DFT results

orthorhombic LaAg3Si2 in Cmmm, no. 65 by PET-MAD-S 1.6 (machine-learned potential) → formation energy per atom -0.17 eV/atom
tetragonal VCuAl2 in P4/mmm, no. 123 by hybrid DFT (HSE06) → DOS near E_F (about ±0.2 eV) 0.239 states/eV per atom, avg. Fermi velocity v_F 5.076 10⁵ m/s, polycrystalline shear modulus in the Voigt-Reuss-Hill approximation 92.27 GPa, Hill-averaged Young's modulus 227.4 GPa, elastic tensor component C11 252.8 GPa, elastic tensor component C12 82.88 GPa
SrCaCdGa in F-43m by DFT-PBEsol → min. optical phonon freq. at Γ (imag. as negative) 68.07 cm^-1, electron-phonon coupling strength λ 0.591, mean free path of electrons at 300 K 4.942 nm
monoclinic CdZn3W4O16 in P2, no. 3 by DFT (LDA) (remark: doubtful: it includes the strain energy of another functional's geometry) → formation energy per atom -2.26 eV/atom
SrCuPb in I41md, on the lattice of SrCuGe by PET-MAD-S 1.6 (machine-learned potential) → min. optical phonon freq. at Γ (imag. as negative) 53.78 cm^-1
rhombohedral AgSiAs in R3m, no. 160, on the lattice of AgSiP by hybrid DFT (HSE06) → calculated E_g^dir 1.690 eV
trigonal MnBi2O6 in P-31m, no. 162 by rMS-RPBEl (remark: not the ground state) → DOS near E_F (about ±0.4 eV) 0.344 states/eV per atom, spin polarization P close to the Fermi level 1.52 %, maximum site-projected spin moment 2.791 Bohr magnetons
monoclinic Pt3TeSSe4 in Cm, no. 8 by r2SCAN+D3(BJ) → ρ 9.137 g/cc, average nearest-neighbor distance 2.491 Å, unit-cell edge length a 12.39 Å, b 3.749 Å, c-axis lattice parameter 8.378 Å, β angle of the conventional unit cell 97.72 deg
tetragonal W4Ru in I4/m, no. 87 by DFT (LDA) → DOS near E_F (about ±0.2 eV) 0.863 states/eV per atom
orthorhombic SnSe in Fmm2, no. 42, at 3 GPa by vdW-DF3-opt2 → calculated band gap 0.00 eV; vs measured: SnSe (Pnma) at ambient pressure: band gap = 0.9 eV (approximate)
B1 CaTe, +1.5% biaxial strain in the (110) plane by hybrid DFT (HSE06) → calculated band gap 2.33 eV; vs measured: unstrained CaTe (Fm-3m): optical gap = 4.1 eV
trigonal Pb5ZnSe2Te4 in P3m1, no. 156 by DFT (r2SCAN) → electron effective mass 0.50 m₀
La2C2P4ClF in Pm by hybrid DFT (HSE06) → formation energy per atom -0.84 eV/atom
cubic KAgGeCl6 in F-43m, no. 216 by DFT-PBEsol → min. optical phonon freq. at Γ (imag. as negative) -106.9 cm^-1
K2Ca2PAs in P4mm by DFT (r2SCAN) → V/N 32.4 Å^3/atom
rhombohedral Hf2InN in R3m, no. 160 by DFT (r2SCAN) → DOS near E_F (about ±0.2 eV) 0.339 states/eV per atom, avg. Fermi velocity v_F 5.321 10⁵ m/s, Drude plasma energy ħω_p averaged over directions 4.053 eV, ab-plane unscreened plasma frequency 4.440 eV, free-carrier plasma energy in the c direction 3.141 eV, direction-averaged ρλ 17.25 10⁻¹⁶ Ω m²
cubic ordered MgTe0.25Se0.75 in P-43m, no. 215 by DFT (r2SCAN) → formation energy per atom -1.35 eV/atom
monoclinic SnPb3STe2Se in Pm, no. 6 by PET-OMat-S (machine-learned potential) → formation energy per atom -0.44 eV/atom
orthorhombic Al6P5As in C222, no. 21 by DFT (r2SCAN) → longest P–neighbour distance in the first coordination sphere 2.378 Å
trigonal LaHfNbO6 in P-31c, no. 163, +1% biaxial strain in the (0001) plane by LDA (VWN) → calculated band gap 3.71 eV
Cd3PBrI2 in Pm, on the lattice of Cd3PClI2 by MS-PBEl → calculated E_g^dir 1.616 eV
tetragonal Ca2AuIn in P4/mmm, no. 123 by DFT (r2SCAN) → DOS near E_F (about ±0.2 eV) 0.582 states/eV per atom
monoclinic VRh in P2/m, no. 10, +2% biaxial strain in the (001) plane by DFT-PBEsol (remark: without LO-TO splitting) → highest phonon wavenumber at q = 0 (without LO–TO splitting) 294 cm^-1
tetragonal Cu5Ni in P4/mmm, no. 123 by SevenNet-0 (machine-learned potential) → V/N 11.6 Å^3/atom
CaIn2O4 in Fd-3m by DFT (r2SCAN) → formation energy per atom -2.25 eV/atom
cubic ZnGe2 in Fm-3m, no. 225 by optB88-vdW (remark: doubtful: the k-mesh, or the interpolation on it, may be too coarse) → DOS near E_F (about ±0.2 eV) 0.221 states/eV per atom, avg. Fermi velocity v_F 6.020 10⁵ m/s
rhombohedral ZnIn2SiO6 in R-3, no. 148 by PET-OMat-S+D3(BJ) (machine-learned potential) → elastic tensor component C44 61.88 GPa, Poisson's ratio (Voigt–Reuss–Hill average) 0.299, longitudinal wave velocity of the polycrystalline aggregate 6.281 km s⁻¹, polycrystalline transverse sound velocity 3.361 km s⁻¹, θ_D from the mean sound velocity 509.2 K
AgV2Ga4 in I4/mmm by hybrid DFT (HSE06) → formation energy per atom -0.13 eV/atom
tetragonal KLiZnTe2 in I-4m2, no. 119 by DFT-PBEsol → B_0 23 GPa
CuAl2-type FeGe2, -2.4% uniaxial strain along [001] by PET-OMat-S (machine-learned potential) → min. optical phonon freq. at Γ (imag. as negative) 138.1 cm^-1
trigonal CoCu2In2 in P3m1, no. 156, at 16 GPa by DFT (r2SCAN) → DOS near E_F (about ±0.2 eV) 0.481 states/eV per atom, maximum site-projected spin moment 1.348 Bohr magnetons
monoclinic Hf2PtSe3Te3 in Cm, no. 8 by TM (remark: doubtful: it includes the strain energy of another functional's geometry) → formation energy per atom -0.84 eV/atom